Crystal & Space group & System & Theory & Remark & Computed energy band gap [eV] & expt. \\
\hline
LaRu$_{2}$Zn$_{3}$ & P6/mmm & - & PBEsol+DMFT & - & 0.00 & - \\
PbCd$_{3}$Se$_{2}$Te$_{2}$ & Amm2 & - & r2SCAN & - & 1.23 & - \\
rhombohedral BTO & - & +2.4% biaxial strain in the (0001) plane, other dimensions held & r²SCANh & - & 3.89 & unstrained BaTiO3 (P4mm): band gap = 3.23 eV \\
Ti3C2N & P-3m1 & on the lattice of Zr3C2N & HSE06 & - & 0.00 & - \\
CsTiO$_{6}$I & P312 & -1% biaxial strain in the (0001) plane & WC & - & 2.07 & - \\
In$_{3}$Ga$_{2}$P$_{2}$As$_{3}$ & C2 & on the lattice of In3Ga2P2Sb3 & HSE06 & - & 0.20 & - \\
ZrAgGa2 & P4/mmm & +1.5% biaxial strain in the (001) plane & sX-LDA & - & 0.00 & - \\
Cd2AgZn & P4mm & on the lattice of Au2AgZn & LDA & - & 0.00 & - \\
strontium orthogermanate & P2$_{1}$/m & - & AM05 & - & 3.76 & - \\
rock-salt zinc sulphide & - & - & HISS & - & 1.12 & ZnS (zincblende, F-43m): band gap = 3.8 eV (direct) \\
ZrPd3 & I4/mmm & - & LDA & - & 0.00 & - \\
K$_{2}$AlH$_{5}$ & P4/mmm & - & r2SCAN & - & 2.74 & - \\
YCu$_{3}$Ge & P4mm & - & HSE06 & - & 0.00 & - \\
KRbLaYTe3S & Pm & - & GW (G₀W₀@r²SCAN) & - & 2.64 & - \\
SrCaZn$_{2}$Sn$_{2}$ & P3m1 & - & r2SCAN & doubtful: it relaxed to a cell whose proportions differ from the given one's by over 8% & 0.00 & - \\
AgCuGa$_{2}$Te$_{3}$S & Cm & - & HISS & - & 0.99 & - \\
modderite (cobalt arsenide) & - & - & r2SCAN & - & 0.00 & band gap = 0 eV (a metal, no gap) \\
barium zincate & Cmcm & +2% biaxial strain in the (010) plane & N12-SX & - & 3.84 & - \\
Hf$_{2}$ZrWN$_{4}$ & P3m1 & - & HSE06 & - & 0.00 & - \\
Zr2N2Te & P63/mmc & at 10 GPa & PBEsol & - & 0.00 & - \\
Ge$_{3}$O$_{4}$ & P2$_{1}$/c & +1.5% uniaxial strain along [001], other dimensions held & rVV10 & - & 2.61 & - \\
scheelite-type SrZnF$_{4}$ & - & - & vdW-DF2 & - & 4.85 & - \\
BaYTe2 & R-3m & - & HISS+SOC & - & 0.00 & - \\
VCoSi & P6$_{3}$mc & - & vdW-DF-cx & - & 0.00 & - \\